In the lab, WS2 (single layer, P63/mmc) shows a hole mass of 0.4 m_e (monolayer, film, 110 K, ARPES). Within GLLB-SC, WS₂ (tungsten(IV) sulfide) (P6₃/mmc, No. 194) is found to have a hole conductivity effective mass (directional harmonic mean) of 0.662 m0.
the (101̄0) ZrOs₂ surface (P6₃/mmc, No. 194) (13.4 Å film) was studied in DFT-PBEsol, where its γ_surf equals 3.07 J m⁻².
As measured, ZnSiO3 (high-pressure P21/c clinopyroxene) has a bulk modulus of 68 GPa (high-pressure phase, K0 referred to zero pressure). ZnSiO3 (Imm2) was studied in DFT-PBE, where its K0 equals 194 GPa.
Within DFT-PBE, HfZr3O8 (I-42m) (remark: doubtful) is found to have a hole conductivity effective mass (directional harmonic mean) of 1.488 m0.